First-principles data

| Formula | Space group | System | Method | Remark | Result | lab value |
|---|---|---|---|---|---|---|
| scheelite-type LuVO4 | I41/a | +2% uniaxial strain along [110] | DFT-HSE06 | - | E_onset (α = 10 μm⁻¹) 4.576 eV; reflectance (589 nm) 15.18 %; refractive index at a wavelength of 589 nm 2.276; extinction coefficient k at 589 nm 0.000; refractive index at a wavelength of 193 nm 2.263; extinction coefficient k at 193 nm 1.069 | - |
| ZnSnO₃ (zinc tin trioxide) | P4/mbm | - | r2SCANh | - | E_onset (α = 10 μm⁻¹) 3.871 eV; reflectance (589 nm) 13.87 %; refractive index at a wavelength of 589 nm 2.187; extinction coefficient k at 589 nm 0.009; refractive index at a wavelength of 193 nm 2.136; extinction coefficient k at 193 nm 0.633 | - |
| γ-tellurium(IV) oxide | - | +1% strain applied along the [001] axis | DSH+SOC | - | E_onset (α = 10 μm⁻¹) 5.615 eV; reflectance (589 nm) 11.71 %; refractive index at a wavelength of 589 nm 2.041; extinction coefficient k at 589 nm 0.000; refractive index at a wavelength of 193 nm 2.696; extinction coefficient k at 193 nm 0.963 | unstrained TeO2 (P41212): refractive index 2.27 (at 633 nm) |
| RbNiO6I | P312 | at 3 GPa | DD-RSH-CAM | - | E_onset (α = 10 μm⁻¹) 4.948 eV; reflectance (589 nm) 10.47 %; refractive index at a wavelength of 589 nm 1.956; extinction coefficient k at 589 nm 0.000; refractive index at a wavelength of 193 nm 1.418; extinction coefficient k at 193 nm 1.022 | - |
| rhombohedral sulphur | - | under biaxial strain of -2.25% in the (112̄0) plane | rev-vdW-DF2 | - | E_onset (α = 10 μm⁻¹) 2.583 eV; reflectance (589 nm) 29.44 %; refractive index at a wavelength of 589 nm 3.369; extinction coefficient k at 589 nm 0.091; refractive index at a wavelength of 193 nm 1.757; extinction coefficient k at 193 nm 0.619 | unstrained S (Fddd): refractive index 2.038 (native sulphur) |
| Ca₂OsBiO₆ | R3̄ | under biaxial strain of -1% in the (0001) plane | DFT-r2SCAN | - | E_onset (α = 10 μm⁻¹) 1.873 eV; reflectance (589 nm) 23.26 %; refractive index at a wavelength of 589 nm 2.693; extinction coefficient k at 589 nm 0.630; refractive index at a wavelength of 193 nm 1.883; extinction coefficient k at 193 nm 1.170 | - |
| LaAlSe₂ | Cm | at 1.5 GPa | DFT-HSE06 | - | E_onset (α = 10 μm⁻¹) 1.720 eV; reflectance (589 nm) 35.81 %; refractive index at a wavelength of 589 nm 3.804; extinction coefficient k at 589 nm 0.791; refractive index at a wavelength of 193 nm 2.441; extinction coefficient k at 193 nm 2.211 | - |
| CuPN₂ | I4̄2d | - | mTASK | - | E_onset (α = 10 μm⁻¹) 3.924 eV; reflectance (589 nm) 16.44 %; refractive index at a wavelength of 589 nm 2.364; extinction coefficient k at 589 nm 0.000; refractive index at a wavelength of 193 nm 2.209; extinction coefficient k at 193 nm 0.868 | - |
| AuAl₃In₂Se₈ | P4̄ | - | HLE16 | - | E_onset (α = 10 μm⁻¹) 3.005 eV; reflectance (589 nm) 20.16 %; refractive index at a wavelength of 589 nm 2.620; extinction coefficient k at 589 nm 0.144; refractive index at a wavelength of 193 nm 2.310; extinction coefficient k at 193 nm 1.494 | - |
| Mg₂HgZnTe₄ | P3m1 | - | M08-SO | - | E_onset (α = 10 μm⁻¹) 3.700 eV; reflectance (589 nm) 17.70 %; refractive index at a wavelength of 589 nm 2.452; extinction coefficient k at 589 nm 0.000; refractive index at a wavelength of 193 nm 2.724; extinction coefficient k at 193 nm 1.327 | - |
| cubic Rb₂KYF₆ | - | - | DFT-PBEsol | - | E_onset (α = 10 μm⁻¹) 7.734 eV; reflectance (589 nm) 3.774 %; refractive index at a wavelength of 589 nm 1.482; extinction coefficient k at 589 nm 0.000; refractive index at a wavelength of 193 nm 1.677; extinction coefficient k at 193 nm 0.047 | - |
| Li6Sr4TaNbN8 | C2 | - | DFT-PBEsol | - | E_onset (α = 10 μm⁻¹) 3.151 eV; reflectance (589 nm) 20.85 %; refractive index at a wavelength of 589 nm 2.680; extinction coefficient k at 589 nm 0.000; refractive index at a wavelength of 193 nm 1.852; extinction coefficient k at 193 nm 1.728 | - |
| chalcopyrite AgAlSe2 | I-42d | -0.5% uniaxial strain along [001] | DFT-PBEsol | - | E_onset (α = 10 μm⁻¹) 2.668 eV; reflectance (589 nm) 26.23 %; refractive index at a wavelength of 589 nm 3.082; extinction coefficient k at 589 nm 0.218; refractive index at a wavelength of 193 nm 2.017; extinction coefficient k at 193 nm 2.061 | unstrained AgAlSe2 (chalcopyrite, I-42d): refractive index 2.47 |
| As2SSe2 | C2/m | at 0.5 GPa | rev-vdW-DF2 | doubtful | E_onset (α = 10 μm⁻¹) 1.100 eV | - |
| N | Immm | - | rev-vdW-DF2 | - | E_onset (α = 10 μm⁻¹) 7.818 eV; reflectance (589 nm) 3.153 %; refractive index at a wavelength of 589 nm 1.432; extinction coefficient k at 589 nm 0.000; refractive index at a wavelength of 193 nm 1.625; extinction coefficient k at 193 nm 0.000 | N2 (solid): refractive index 1.22 (4 K) |
| LaYO3 | Pm-3m | - | DFT-PBEsol | - | E_onset (α = 10 μm⁻¹) 2.859 eV; reflectance (589 nm) 20.80 %; refractive index at a wavelength of 589 nm 2.676; extinction coefficient k at 589 nm 0.029; refractive index at a wavelength of 193 nm 1.643; extinction coefficient k at 193 nm 1.228 | - |
| wurtzite-derived beta-copper(I) gallium oxide | - | -1.6% strain applied along the [001] axis | mBEEF | - | E_onset (α = 10 μm⁻¹) 2.378 eV; reflectance (589 nm) 15.70 %; refractive index at a wavelength of 589 nm 2.226; extinction coefficient k at 589 nm 0.394; refractive index at a wavelength of 193 nm 1.889; extinction coefficient k at 193 nm 0.691 | - |
| CaPb4Te5 | I4/m | - | DFT-HSE06 | - | E_onset (α = 10 μm⁻¹) 1.940 eV; reflectance (589 nm) 52.28 %; refractive index at a wavelength of 589 nm 5.973; extinction coefficient k at 589 nm 1.201; refractive index at a wavelength of 193 nm 1.056; extinction coefficient k at 193 nm 1.899 | - |
| BaCu₂Se₂ | Pnma | under biaxial strain of +3% in the (001) plane | BEEF-vdW | - | E_onset (α = 10 μm⁻¹) 1.813 eV; reflectance (589 nm) 32.26 %; refractive index at a wavelength of 589 nm 3.490; extinction coefficient k at 589 nm 0.671; refractive index at a wavelength of 193 nm 1.609; extinction coefficient k at 193 nm 1.992 | - |
| CdZn₃O₄ | R3̄m | under biaxial strain of -1% in the (0001) plane | DFT-HSE06 | - | E_onset (α = 10 μm⁻¹) 3.696 eV; reflectance (589 nm) 13.62 %; refractive index at a wavelength of 589 nm 2.170; extinction coefficient k at 589 nm 0.001; refractive index at a wavelength of 193 nm 2.157; extinction coefficient k at 193 nm 0.694 | - |
| delafossite silver aluminum oxide | R3̄m | - | DFT-HSE06 | - | E_onset (α = 10 μm⁻¹) 4.222 eV; reflectance (589 nm) 13.30 %; refractive index at a wavelength of 589 nm 2.148; extinction coefficient k at 589 nm 0.000; refractive index at a wavelength of 193 nm 1.847; extinction coefficient k at 193 nm 1.271 | - |
| HfZrSi₂C₄ | P3m1 | - | ωB97X | - | E_onset (α = 10 μm⁻¹) 5.816 eV; reflectance (589 nm) 19.31 %; refractive index at a wavelength of 589 nm 2.568; extinction coefficient k at 589 nm 0.000; refractive index at a wavelength of 193 nm 3.227; extinction coefficient k at 193 nm 1.470 | - |
| AgCNSe | Pnnm | - | DFT-r2SCAN | - | E_onset (α = 10 μm⁻¹) 3.632 eV; reflectance (589 nm) 14.24 %; refractive index at a wavelength of 589 nm 2.212; extinction coefficient k at 589 nm 0.000; refractive index at a wavelength of 193 nm 1.703; extinction coefficient k at 193 nm 0.869 | - |
| CsScSe₂ | Immm | at 8 GPa | rMS-RPBEl | - | E_onset (α = 10 μm⁻¹) 2.494 eV; reflectance (589 nm) 23.12 %; refractive index at a wavelength of 589 nm 2.846; extinction coefficient k at 589 nm 0.129; refractive index at a wavelength of 193 nm 1.706; extinction coefficient k at 193 nm 1.081 | - |
| Rb₃ReO₄ | Imm2 | - | DFT-r2SCAN | - | E_onset (α = 10 μm⁻¹) 3.341 eV; reflectance (589 nm) 12.79 %; refractive index at a wavelength of 589 nm 2.113; extinction coefficient k at 589 nm 0.025; refractive index at a wavelength of 193 nm 1.287; extinction coefficient k at 193 nm 0.693 | - |
| Bi2AlS4I | C2/m | +2% biaxial strain in the (001) plane | DFT-HSE06 | - | E_onset (α = 10 μm⁻¹) 2.957 eV; reflectance (589 nm) 27.70 %; refractive index at a wavelength of 589 nm 3.222; extinction coefficient k at 589 nm 0.002; refractive index at a wavelength of 193 nm 1.235; extinction coefficient k at 193 nm 1.643 | - |
| Tl₂ZnF₄ | I4/mmm | under biaxial strain of +2% in the (001) plane | DFT-PBEsol | - | E_onset (α = 10 μm⁻¹) 3.853 eV; reflectance (589 nm) 11.92 %; refractive index at a wavelength of 589 nm 2.054; extinction coefficient k at 589 nm 0.000; refractive index at a wavelength of 193 nm 1.906; extinction coefficient k at 193 nm 1.114 | - |
| inverse spinel nickel gallium oxide | Imma | - | DFT-r2SCAN | - | E_onset (α = 10 μm⁻¹) 4.315 eV; reflectance (589 nm) 12.59 %; refractive index at a wavelength of 589 nm 2.100; extinction coefficient k at 589 nm 0.008; refractive index at a wavelength of 193 nm 2.035; extinction coefficient k at 193 nm 0.704 | - |
| Na₂SnSeTe | P2₁/m | - | DFT-r2SCAN | doubtful | E_onset (α = 10 μm⁻¹) 1.548 eV; reflectance (589 nm) 21.82 % | - |
| kesterite Cu2ZnGeS4 | I-4 | - | DFT-r2SCAN | - | E_onset (α = 10 μm⁻¹) 1.831 eV; reflectance (589 nm) 29.80 %; refractive index at a wavelength of 589 nm 3.048; extinction coefficient k at 589 nm 0.990; refractive index at a wavelength of 193 nm 2.817; extinction coefficient k at 193 nm 1.438 | refractive index 2.65 (at 886 nm, variable-angle spectroscopic ellipsometry) |
| Mg₂PbZnTe₄ | Pm | +1.5% strain applied along the [100] axis | DFT-HSE06 | - | E_onset (α = 10 μm⁻¹) 2.490 eV; reflectance (589 nm) 27.89 %; refractive index at a wavelength of 589 nm 3.238; extinction coefficient k at 589 nm 0.032; refractive index at a wavelength of 193 nm 1.672; extinction coefficient k at 193 nm 2.142 | - |
| Zr2SiGeO8 | I-4m2 | - | ωB97X | - | E_onset (α = 10 μm⁻¹) 12.18 eV; reflectance (589 nm) 6.335 %; refractive index at a wavelength of 589 nm 1.673; extinction coefficient k at 589 nm 0.000; refractive index at a wavelength of 193 nm 1.752; extinction coefficient k at 193 nm 0.000 | - |